DFT results

the Pt-Ag-Au compound Pt6AgAu (space group P4/mmm, no. 123) ((1,1) superlattice) was studied in LAK, where its density of states within about 0.4 eV of the Fermi level equals 0.917 states/eV per atom.
Zn3Co (space group I4/mmm) was studied in HSE06, where its density of states within about 0.4 eV of the Fermi level equals 0.392 states/eV per atom.
Within HSE06, a two-dimensional crystal of PbSnSe2 (lead tin selenide) (parallel bilayer, Pb-on-Sn stacking) (remark: doubtful) is found to have a work function of 5.49 eV.
Hf2Ge (hafnium germanide) (space group I4/mcm, no. 140) was studied in r2SCAN-L (remark: doubtful: it includes the strain energy of another functional's geometry), where its energy of formation equals -0.64 eV/atom.
Within WC, LaRuIrAsSi (space group P4mm, no. 99) ((1,1) superlattice) is found to have a density of states within about 0.4 eV of the Fermi level of 0.495 states/eV per atom.
Within OFR2, NiIr2Si2 (nickel iridium silicide) (space group P-3m1, no. 164) is found to have a density of states within about 0.4 eV of the Fermi level of 0.455 states/eV per atom.
Within PET-OMat-S (machine-learned potential), RbKBa2P2 (rubidium potassium barium phosphide) (space group P-4m2, no. 115) ((1,1) superlattice) is found to have a shear modulus (Hill average) of 8.08 GPa, a Young's modulus (Hill average) of 21.75 GPa, a Poisson's ratio (Hill average) of 0.346, a longitudinal speed of sound in a polycrystal of 3.235 km/s, a transverse speed of sound in a polycrystal of 1.570 km/s and an elastic Debye temperature of 155.0 K.
CsRbMgCdSb2 (space group Pmm2, no. 25) ((1,1) superlattice) was studied in PET-OMAD-S (machine-learned potential), where its shear modulus (Hill average) equals 11.07 GPa, its Young's modulus (Hill average) equals 27.72 GPa, its highest zone-centre vibration of the computed cell equals 224.4 cm⁻¹, its Poisson's ratio (Hill average) equals 0.252, its longitudinal speed of sound in a polycrystal equals 2.623 km/s and its transverse speed of sound in a polycrystal equals 1.510 km/s.
Within r2SCAN-L, YAgSi (yttrium silver silicide) (space group P63/mmc, no. 194) is found to have a calculated band gap of 0.00 eV.
CdI2-type palladium ditelluride was studied in r2SCAN+D3(BJ), where its bulk modulus equals 63 GPa. In experiments on it, the bulk modulus is 102 GPa (trigonal CdI2 type, high-pressure X-ray diffraction).
2H Cu3Al martensite was studied in OFR2 (remark: doubtful: it includes the strain energy of another functional's geometry), where its energy of formation equals -0.20 eV/atom. As measured, Cu3Al (phase not stated) has a formation enthalpy of -16.8 kcal/mol, or -0.182 eV/atom (298 K).
Within PBEsol, TaTeSe3 (space group Ama2, no. 40) is found to have a lattice constant a of 6.447 Å, a lattice constant b of 8.445 Å, a lattice constant c of 8.720 Å, a density of 7.631 g/cm³, a mean distance to the nearest neighbour of 2.659 Å and a mean distance from Se to its 3 nearest neighbours of 2.663 Å.
Within PBE0, Rb2InGaAs2H2 (space group P3m1, no. 156) ((1,1) superlattice) is found to have a calculated band gap of 1.68 eV.
Within EAM (force field), the Ti-Co compound TiCo (space group Pm-3m, no. 221) is found to have a volume of 14.2 Å³/atom.
Within HSE06, hexagonal vanadium diboride is found to have a volume of 7.6 Å³/atom. In experiments on it, the volume is 7.82 Å³/atom (diffraction).
the Y-Lu compound YLu (space group P-6m2, no. 187) ((1,1) superlattice) was studied in r2SCAN+SOC, where its density of states within about 0.4 eV of the Fermi level equals 1.551 states/eV per atom.
Within PET-OMAD-S (machine-learned potential), the Au-In-Sn compound Au2InSn (space group P-6m2, no. 187) ((1,1) superlattice) is found to have a bulk modulus of 86 GPa.
Within RPA@r2SCAN, Sc2HfIn (space group P4/mmm) is found to have an energy of formation of -0.24 eV/atom.
CuNiZn2Ge (copper nickel zinc germanide) (space group P2/m, no. 10) ((1,1) superlattice) was studied in HSE06, where its volume equals 14.2 Å³/atom.
the Sc-Ti-Au compound ScTiAu2 (space group Pmm2, no. 25) ((3,3) superlattice) was studied in PBEsol, where its bulk modulus equals 129 GPa.
Within PET-OMat-S (machine-learned potential), TlKS (space group Pnma) is found to have an energy of formation of -0.73 eV/atom.
the Cr-Au compound CrAu5 (space group Cmmm, no. 65) was studied in PBEsol, where its density of states within about 0.4 eV of the Fermi level equals 0.469 states/eV per atom, its spin polarisation near the Fermi level equals 20.68 % and its largest spin moment on one atom equals 3.573 μB.
Within PBEsol, CoPdPt6Si4 (cobalt palladium platinum silicide) (space group Pm, no. 6) is found to have a mean distance from Si to its 7 nearest neighbours of 2.454 Å.
Fe4MnCoPt4Ni2 (space group P4mm, no. 99) ((2,2) superlattice) was studied in HSE06 (remark: doubtful: differences from other cells or methods may come from unequal k-meshes, smearings or other settings), where its density of states within about 0.4 eV of the Fermi level equals 0.383 states/eV per atom and its spin polarisation near the Fermi level equals -42.65 %.
Within mBEEF, a two-dimensional crystal of InSb2Se (remark: doubtful: it includes the strain energy of another functional's geometry) is found to have an energy of formation of -0.14 eV/atom.
FeRuSi4 (iron ruthenium silicide) (space group P4/mmm, no. 123) ((1,1) superlattice) was studied in LDA, where its energy of formation equals -0.45 eV/atom.
Within PET-OMat-S+D3(BJ) (machine-learned potential), Bi2Se2ICl (space group P3m1, no. 156) ((2,2) superlattice) is found to have a shear modulus (Hill average) of 12.30 GPa, a Young's modulus (Hill average) of 31.40 GPa and a Poisson's ratio (Hill average) of 0.276.
Ag4SiGeS2Te4 (space group Cm) (1 + 1 superlattice) was studied in SCAN (remark: doubtful: it includes the strain energy of another functional's geometry), where its energy of formation equals -0.12 eV/atom.
InBAl4P2Sb4 (space group Pmm2, no. 25) ((1,1) superlattice) was studied in rSCAN (remark: doubtful: it includes the strain energy of another functional's geometry), where its energy of formation equals -0.15 eV/atom.
Within HSE06, sodium germanate (space group Cmc21, no. 36) is found to have a mean electron mass of 0.43 m_e.
Ti3Al (space group P63/mmc) was studied in HSE06, where its calculated band gap equals 0.00 eV. Measurements on it find a band gap of 0 eV (metallic, no gap).
Within vdW-DF-cx, ZrIr2Cu (space group P4/mmm) (remark: doubtful: the average over energy may be far from the value at the Fermi level itself, and can even change the other way) is found to have a density of states within about 0.4 eV of the Fermi level of 0.726 states/eV per atom.